* Li5NCl2 (space group R-3m), O(N) defect, 1 in every 4 substituted: AM05 theoretical widest gap in the density of states around EF 2.220 eV, theoretical energy separation between the highest filled and lowest empty states 0.000 eV
* lithium gold sulfide (LiAuS) (space group Fddd): HSE06@PBE theoretical widest gap in the density of states around EF 2.132 eV, theoretical energy separation between the highest filled and lowest empty states 2.132 eV
* scandium indium gallium oxide (ScIn2GaO6) (space group R3), Si(Ga) defect, 1 in every 4 substituted: revPBE theoretical widest gap in the density of states around EF 2.356 eV, theoretical energy separation between the highest filled and lowest empty states 0.000 eV
* 2H epsilon-GaSe: PBE+D3 theoretical widest gap in the density of states around EF 0.872 eV, theoretical energy separation between the highest filled and lowest empty states 0.872 eV; vs measured: band gap = 2.1 eV (layered bulk, photoluminescence)
* Ga6As5Sb (space group P1), neutral Sb-on-As antisite (site 3 of 5), 24-atom cell: HSEsol theoretical widest gap in the density of states around EF 0.840 eV, theoretical energy separation between the highest filled and lowest empty states 0.840 eV
* gallium aluminum nitride (GaAl5N6) (space group P3m1): B3LYP theoretical widest gap in the density of states around EF 5.134 eV, theoretical energy separation between the highest filled and lowest empty states 5.134 eV
* wurtzite CdTe (space group P6_3mc), neutral O(i) defect, 36 atoms per supercell: HSE03 theoretical widest gap in the density of states around EF 1.369 eV, theoretical energy separation between the highest filled and lowest empty states 1.369 eV; vs measured: CdTe (wurtzite, P63mc): band gap = 1.53 eV (nanostructure, micro-photoluminescence)
* aluminum gallium arsenide (AlGa2As3) (space group I-4m2), neutral Ga(Al) defect, 54 atoms per supercell: HSEsol theoretical widest gap in the density of states around EF 1.420 eV, theoretical energy separation between the highest filled and lowest empty states 1.420 eV
* Suzuki-type Li6MgCl8 (space group Fm-3m), neutral Cl vacancy (5-fold site), 30-atom cell: DFT (PBEsol) theoretical widest gap in the density of states around EF 3.532 eV, theoretical energy separation between the highest filled and lowest empty states 0.475 eV
* fluorite-type SrCl2 (space group Fm-3m), neutral Cl vacancy, 24-atom cell: DFT (r2SCAN) theoretical widest gap in the density of states around EF 4.299 eV, theoretical energy separation between the highest filled and lowest empty states 0.823 eV; vs measured: undoped SrCl2 (Fm-3m): band gap = 7.5 eV
* InAl2P3 (space group P3m1), under -2.4% of biaxial strain in the (0001) plane ({111} on the underlying cubic axes): PBE+D3(BJ) theoretical widest gap in the density of states around EF 0.994 eV, theoretical energy separation between the highest filled and lowest empty states 0.994 eV
* ScInGaAlS6 (space group R3), Mg substituting for Ga, 1 in 4: hybrid DFT (HSE06) theoretical widest gap in the density of states around EF 1.978 eV, theoretical energy separation between the highest filled and lowest empty states 0.226 eV, total spin moment ms of the cell 1 μB, maximum local spin moment 0.051 μB
* α-quartz GeO2 (space group P3_221): DFT (PBEsol) theoretical widest gap in the density of states around EF 3.187 eV, theoretical energy separation between the highest filled and lowest empty states 3.187 eV; vs measured: band gap = 6.6 eV (hexagonal, quartz type)
* hafnium chloride (HfCl4) (space group P-1): DFT (r2SCAN) theoretical widest gap in the density of states around EF 4.384 eV, theoretical energy separation between the highest filled and lowest empty states 4.384 eV
* Ga2TeSe (space group P3m1): PBE0 theoretical widest gap in the density of states around EF 1.702 eV, theoretical energy separation between the highest filled and lowest empty states 1.702 eV; vs measured: GaTe0.5Se0.5 (alloy, monoclinic, C2/m): band gap = 1.8 eV (nanostructure, photoluminescence)
* SnSiO4 (space group Cmmm), Ga substituting for Si, 12.5% Ga: optB86b-vdW theoretical widest gap in the density of states around EF 1.820 eV, theoretical energy separation between the highest filled and lowest empty states 0.000 eV